DFT results

When Si4GeSn3 (R3) is calculated with DFT (PBEsol), the elastic constant C33 is 92.79 GPa, the elastic constant C44 is 32.68 GPa, the Poisson's ratio (Hill average) is 0.205, the Vickers hardness (empirical estimate) is 4.768 GPa, the longitudinal speed of sound in a polycrystal is 4.107 km/s and the transverse speed of sound in a polycrystal is 2.501 km/s.
When SrPt3Ga2 (P6/mmm) is calculated with DFT (PBEsol) (remark: without LO-TO splitting), the highest zone-center phonon is 243 cm⁻¹.
We ran HSE06 hybrid DFT on HfTiSnO6 (P312) (at 4.5 GPa) and found that its calculated smallest direct gap is 4.214 eV.
When ScInY2N4 (C2/m) is calculated with DFT (PBEsol), the bulk modulus is 179 GPa.
When Ag2CdSnS2Se2 (Fmm2) is calculated with SevenNet-l3i5 (machine-learned potential), the shear modulus (Hill average) is 12.69 GPa, the Young's modulus (Hill average) is 34.88 GPa, the Poisson's ratio (Hill average) is 0.374, the longitudinal speed of sound in a polycrystal is 3.510 km/s, the transverse speed of sound in a polycrystal is 1.575 km/s and the elastic Debye temperature is 176.0 K.
We ran PET-OMAD-S (machine-learned potential) on Al4NAs3 (Amm2) and found that its volume is 19.2 Å³ per atom.
We ran DFT (PBEsol) on GaAl3As2PSb (Pm) (+1% biaxial strain in the (001) plane, other dimensions held) (remark: doubtful: the gap is so narrow that the bands may be crossed or inverted) and found that its calculated smallest direct gap is 0.137 eV.
When Pd4AuIn (C2/m) is calculated with vdW-DF-cx, the density of states within about 0.2 eV of the Fermi level is 0.483 states/eV per atom.
When CuCd2Zn3O6 (R3) is calculated with PBEsol+SOC, the largest spin moment on one atom is 0.553 μB and the largest orbital moment on one atom, in size is 0.120 μB.
When zinc metagermanate (Amm2) is calculated with DFT (PBEsol), the lowest optical phonon at the zone centre (negative if imaginary) is 42.17 cm⁻¹, the mean electronic relative permittivity is 3.429 and the long-wavelength refractive index (mean over directions) is 1.852.
When SrMgSn3 (I-4m2) is calculated with SevenNet-0 (machine-learned potential), the elastic constant C44 is 3.52 GPa, the Poisson's ratio (Hill average) is 0.431, the longitudinal speed of sound in a polycrystal is 2.615 km/s, the transverse speed of sound in a polycrystal is 0.909 km/s and the elastic Debye temperature is 98.38 K.
When Ni4InGe3 (Im-3m) is calculated with mBEEF, the formation energy is -0.07 eV per atom.
We ran r2SCAN meta-GGA on MgZn3O4 (Cmmm) (-2.4% uniaxial strain along [100]) and found that its energy relative to the unstrained cell is 4.061 meV/atom and its uniaxial stress, positive in tension is -5.746 GPa.
When CsRbIn2I4 (C2) is calculated with r2SCAN meta-GGA, the density is 3.993 g/cm³, the mean distance to the nearest neighbour is 3.362 Å, the lattice constant a is 10.77 Å, the lattice constant b is 10.20 Å, the lattice constant c is 8.784 Å and the β of the conventional cell is 124.5 °.
We ran DFT (PBEsol) on Ni9Cu2Ag (C2/m) (remark: doubtful: it relaxed to a cell whose proportions differ from the given one's by over 8%) and found that its magnetic moment is 0.41 μB per atom.
We ran DFT (PBEsol) on La2RhPd (Amm2) and found that its lowest optical phonon at the zone centre (negative if imaginary) is 66.20 cm⁻¹, its electron-phonon coupling constant λ is 0.507 and its electrons' mean free path at 300 K is 5.134 nm.
We ran r2SCAN meta-GGA on MoRu2Si (P4/mmm) and found that its resistivity times mean free path, ρλ (in the basal plane) is 6.654 10⁻¹⁶ Ω m² and its resistivity times mean free path, ρλ (along c) is 17.70 10⁻¹⁶ Ω m².
We ran PET-OMat-S (machine-learned potential) on ScMoN3 (Ama2) and found that its volume is 13.3 Å³ per atom.
We ran r2SCAN meta-GGA on LiMgVO4 (Cmcm) and found that its mean lattice thermal conductivity at 300 K is 8.730 W/(m K) and its mean lattice thermal conductivity at 300 K with a single isotope of each element is 8.784 W/(m K).
When La3YBi4 (Cmmm) (+4.5% shear strain between [100] and [001]) is calculated with DFT (PBEsol), the density of states within about 0.2 eV of the Fermi level is 0.151 states/eV per atom, the energy relative to the unstrained cell is 13.08 meV/atom and the shear stress is 2.745 GPa.
We ran r2SCAN meta-GGA on CaMgSi2Al (I-4m2) (on the lattice of CaMgGa2Al) and found that its phonon-limited resistivity at 300 K is 37.5 μΩ cm.
When CdHg3STe3 (Amm2) (+1.6% biaxial strain in the (001) plane) is calculated with AM05, the volume is 33.5 Å³ per atom.
When RhPtZnCd (Pmmm) is calculated with r2SCAN meta-GGA, the formation energy is -0.34 eV per atom.
When Ca4Zn2NiRu3 (Cm) is calculated with DFT (PBEsol), the formation energy is -0.04 eV per atom.
We ran PET-MAD-S 1.6 (machine-learned potential) on HgZn5S5Se (P3m1) and found that its volume is 21.1 Å³ per atom.
We ran r2SCAN meta-GGA on cubic barium fluoride (Fm-3m) (+0.8% biaxial strain in the (110) plane) and found that its calculated band gap is 7.37 eV. Experimentally, unstrained BaF2 (cubic fluorite, Fm-3m) has a band gap of 11.0 eV.
We ran DFT-LDA on TiRhAs (F-43m) and found that its hole mass (harmonic mean over directions) is 0.594 m_e, its shear modulus (Hill average) is 60.79 GPa, its Young's modulus (Hill average) is 164.2 GPa, its elastic constant C11 is 239.9 GPa and its elastic constant C12 is 155.5 GPa.
When Ni3PdGa8 (Pm-3m) is calculated with MS-PBEl, the volume is 15.6 Å³ per atom.
When Li4CuNCl2 (Immm) is calculated with PET-MAD-S 1.6 (machine-learned potential), the formation energy is -1.22 eV per atom.
We ran r2SCAN meta-GGA on CaPd2Sn (C2/m) and found that its density of states within about 0.4 eV of the Fermi level is 0.467 states/eV per atom.
When Ga2AlN3 (P3m1) is calculated with DD-RSH-CAM, the calculated smallest direct gap is 4.145 eV. As measured, Ga2AlN3 (alloy, P63mc) has a band gap of 4.09 eV (film, photoluminescence peak).
When Fr2PI4Br (I4mm) is calculated with DFT (PBEsol), the elastic constant C33 is 14.42 GPa, the elastic constant C44 is 6.71 GPa, the highest zone-centre vibration of the computed cell is 354.4 cm⁻¹, the energy of mixing from Fr2PBr5 and Fr2PI5 in the I4mm structure is 4.254 meV/atom, the Poisson's ratio (Hill average) is 0.268 and the longitudinal speed of sound in a polycrystal is 1.739 km/s.